Computed values

A silicon substitutional on aluminum (next to 7 Ag and 5 Al) in monoclinic Ag5Al7 (P2/m, No. 10) (1 out of 14) was studied in TM, where its near-Fermi-level density of states (DOS, window half-width ≈ 0.4 eV) equals 0.327 states/eV per atom.

Within WC, cubic NbIrCuAl (F-43m, No. 216) is found to have a theoretical band gap Eg of 0.00 eV.

Within r²SCAN, an arsenic substitutional on nitrogen in cubic silver tetracyanoborate (P-43m, No. 215) (1 out of 16) is found to have an a-axis lattice constant of 5.801 Å, an average nearest-neighbor distance at the doped site of 1.646 Å and an atomic volume change ΔΩ/Ω0 of 3.022 %.

Within DSH, a neutral O vacancy (site 5 of 5) in HfZrO4 (I41md) (48-atom cell) is found to have a theoretical largest gap near EF of 3.737 eV and a theoretical gap between the highest occupied and lowest unoccupied levels of 2.762 eV.

A neutral gallium antisite on the arsenic site (site 4 of 7) in triclinic In7GaPAs7 (P1, No. 1) (cell size N_atoms = 32) was studied in r²SCAN, where its mean radial displacement of the defect's first coordination shell (positive outward) equals -0.001 Å and its greatest distance moved by any host atom equals 0.062 Å.

Within GGA-PBEsol, trigonal Li2MgNi3H9 (P-3m1, No. 164) is found to have an atomic volume of 6.8 Å3/atom.

A sulfur substitutional on oxygen in cubic ordered Cd0.25Zn0.75O (P-43m, No. 215) (1 out of 16) was studied in GGA-PBEsol, where its theoretical largest gap near EF equals 0.238 eV and its theoretical gap between the highest occupied and lowest unoccupied levels equals 0.238 eV. In the lab, Cd0.25Zn0.75O (alloy, P63mc) shows a band gap of 2.46 eV (film, near-band-edge luminescence).

A neutral niobium monovacancy (site 1 of 2) in tetragonal HfNb2WN2 (P4mm, No. 99) (cell size N_atoms = 24) was studied in PBEsol+DMFT, where its largest screened d-shell local moment in the paramagnetic phase equals 0.128 μB and its largest unscreened (instantaneous) d-shell local moment equals 1.734 μB.

A manganese substitutional on chromium in tetragonal CrPt2Pd (P4/mmm, No. 123) (1 out of 8) was studied in HSE12s (remark: doubtful), where its total spin magnetic moment of the cell equals 23.87 μB.

A neutral S vacancy (next to 1 Cu and 3 Mn) in CuMn5S8 (F-43m) (28-atom cell) was studied in GGA-PBEsol, where its mean radial displacement of the defect's first coordination shell (positive outward) equals 0.269 Å and its greatest distance moved by any host atom equals 0.378 Å.

a cubic PtCu2Al(110) slab (F-43m, No. 216) (film thickness 4.2 Å) was studied in WC, where its work function equals 4.77 eV.

A chromium substitutional on aluminum in Heusler NbRu2Al (1 out of 8) was studied in LDA, where its near-Fermi-level density of states (DOS, window half-width ≈ 0.4 eV) equals 0.283 states/eV per atom, its spin polarization around the Fermi energy equals 34.01 %, its total spin magnetic moment of the cell equals 2.288 μB and its highest spin moment of any atom equals 2.142 μB.

A lithium substitutional on silver (site 3 of 5) in trigonal PdAg5Sn2 (P3m1, No. 156) (doped with 5% lithium) was studied in r²SCAN (remark: doubtful: differences from other cells or methods may come from unequal k-meshes, smearings or other settings), where its a-axis lattice constant equals 3.101 Å, its c-axis lattice parameter equals 18.30 Å and its ⟨d⟩ from the doped site to its 12 NNs equals 3.028 Å.

triclinic ZrS2Br2 (P-1, No. 2) was studied in r2SCAN+D3(BJ), where its theoretical Eg^dir equals 1.699 eV.

Within PET-MAD-S 1.6 (machine-learned potential), a monoclinic Sc2AlN3(100) slab (P21/m, No. 11) (film thickness 5.3 Å) is found to have a surface energy σ of 3.75 J/m^2.

Within r²SCAN, a tetragonal TaRhAl2(110) slab (P4/mmm, No. 123) (film thickness 16.5 Å) is found to have a surface energy σ of 2.18 J/m^2.